Calculated properties

Formula	Symmetry	Case	Method	Remark	Result	measured
lanthanum platinum copper germanide La₂PtCuGe₄	C2, no. 5	K_La center (next to 4 Cu, 10 Ge and 1 Pt), 1 in 8	SOGGA	doubtful: it includes the strain energy of another functional's geometry	ΔE_sub 2.91 eV	-
chromium aluminum telluride Cr₄AlTe₈	F4̄3m, no. 216	-	r²SCAN	-	formation energy from the elements -0.45 eV per atom	-
Fe4Co2SnSi	P-4m2	Ge substituting for Sn, 25% Ge	PBEsol+DMFT	-	largest screened d-shell local moment in the paramagnetic phase 2.503 μB; largest instantaneous d-shell moment m_inst 2.711 μB	-
zirconium niobium selenide ZrNbSe₄	P2/m, no. 10	two-dimensional (2D) nanosheet, 1 layer	rVV10	-	DOS near EF (about ±0.2 eV) 0.480 states/eV per atom	-
nickel vanadium selenide NiV₂Se₄	-	(010)-oriented film, about 8 Å thick	optPBE-vdW	-	DOS near EF (about ±0.2 eV) 0.801 states/eV per atom	-
In₄PAs₂Sb	I4̄2m, no. 121	Ti_In center, 1 in 16	r²SCAN+rVV10	doubtful: it includes the strain energy of another functional's geometry	ΔE_sub 0.19 eV	-
lanthanum yttrium selenide La₄YSe₅	I4/mmm, no. 139	(110) surface, 8.9 Å film	r²SCAN	-	surface energy 0.52 J/m2	-
Sr₂BaBN₃	P4/mmm, no. 123	-	r²SCAN	-	lattice parameter a 3.954 Å; c 8.557 Å; density 4.536 g/cm³; average nearest-neighbour interatomic distance 2.023 Å; average distance between each Sr atom and its closest neighbour 2.438 Å	-
titanium rhodium nickel antimonide Ti₂RhNiSb₂	R3m, no. 160	(112̄0) surface, 10.5 Å film	PET-OMat-S (machine-learned potential)	-	surface energy 1.29 J/m2	-
CdZnSSe	P-4m2	Te substituting for S, 1 in 8	r²SCAN	-	lattice parameter a 4.088 Å; c 11.73 Å; mean dopant-site bond length (CN = 4) 2.681 Å; atomic volume change ΔΩ/Ω0 2.284 %	-
M'-YTaO₄	P2/c, no. 13	-	HSE06	-	average volume per atom 12.3 Å3/atom	volume = 12.22 Å³/atom (diffraction)
KAsF₆	C2/m, no. 12	(010) surface, 15.4 Å film	r²SCAN+D4	-	electron affinity 3.37 eV	-
VAu6Cu	Pmmm	-	PBEsol	-	DOS near EF (about ±0.4 eV) 0.715 states/eV per atom; largest local spin magnetic moment μ_spin 2.487 μB	-
PtAu2Cu3	C2/m	neutral O interstitial, 36-atom cell, from the pure elements	r²SCAN	-	ΔEf 0.84 eV	-
zirconium platinum silicide Zr₂PtSi₂	Immm, no. 71	-	r²SCAN	-	DOS near EF (about ±0.4 eV) 0.511 states/eV per atom	-
CaCo₂Si₂N	I4/mmm, no. 139	(100) surface, 7.4 Å film	PBEsol	-	work function Φ 4.36 eV	-